{"compound": "monoclinic CdZn3Se3Te", "space_group": "Cm, monoclinic", "system": "-3% uniaxial strain along [001]", "method": "Stillinger-Weber (force field)", "volume per atom [A^3/atom]": 25.0}
{"compound": "trigonal ZnSbP", "space_group": "P3m1, trigonal", "method": "rVV10", "volume per atom [A^3/atom]": 21.5}
{"compound": "RbYSeTe", "space_group": "R3m", "method": "MS2", "volume per atom [A^3/atom]": 33.8}
{"compound": "tetragonal HfPtNiSi2", "space_group": "I-4m2, tetragonal", "method": "PET-OMat-S (machine-learned potential)", "volume per atom [A^3/atom]": 14.7}
{"compound": "hexagonal Sc3Ru2In3", "space_group": "P-62m, hexagonal", "method": "GGA-PBEsol", "volume per atom [A^3/atom]": 19.2}
{"compound": "tetragonal RbTl2NbSe4", "space_group": "I-42m, tetragonal", "system": "at 2 GPa", "method": "GGA-PBEsol", "volume per atom [A^3/atom]": 28.7}
{"compound": "monoclinic Cd2GeO4 (cadmium orthogermanate)", "space_group": "C2/m, monoclinic", "method": "r2SCAN+rVV10", "volume per atom [A^3/atom]": 11.4, "experimental value": "Cd2GeO4 (Pnma): volume = 13.54 Å³/atom (diffraction)"}
{"compound": "monoclinic ordered AlSe0.5S0.5", "space_group": "P2/m, monoclinic", "method": "BLYP+D3(BJ)", "volume per atom [A^3/atom]": 22.7}
{"compound": "tetragonal Tl4GeBi2S", "space_group": "I-42m, tetragonal", "method": "SevenNet-l3i5 (machine-learned potential)", "volume per atom [A^3/atom]": 36.7}
{"compound": "tetragonal Au3ZnGa2", "space_group": "P4/mmm, tetragonal", "method": "MACE-MPA-0 (machine-learned potential)", "volume per atom [A^3/atom]": 17.4}
{"compound": "B3 zinc oxide", "method": "PBEsol0", "volume per atom [A^3/atom]": 11.5, "experimental value": "ZnO (P63mc): volume = 11.90 Å³/atom (293 K, diffraction)"}
{"compound": "tetragonal CdZn2STe2", "space_group": "I-4m2, tetragonal", "system": "-3% uniaxial strain along [001]", "method": "MACE-MPA-0 (machine-learned potential)", "volume per atom [A^3/atom]": 28.4}
{"compound": "Mg2ScNbO6", "space_group": "Fm-3m", "method": "MACE-MPA-0 (machine-learned potential)", "volume per atom [A^3/atom]": 13.1}
{"compound": "NiIr7", "space_group": "Fm-3m", "method": "mBEEF", "volume per atom [A^3/atom]": 13.3}
{"compound": "monoclinic Th3Te3H3IBr2", "space_group": "Cm, monoclinic", "method": "r2SCAN+D3(BJ)", "volume per atom [A^3/atom]": 27.3}
{"compound": "monoclinic Cu2CdSnS2Se2", "space_group": "C2, monoclinic", "system": "+1.5% biaxial strain in the (001) plane", "method": "PET-OMAD-S (machine-learned potential)", "volume per atom [A^3/atom]": 22.5}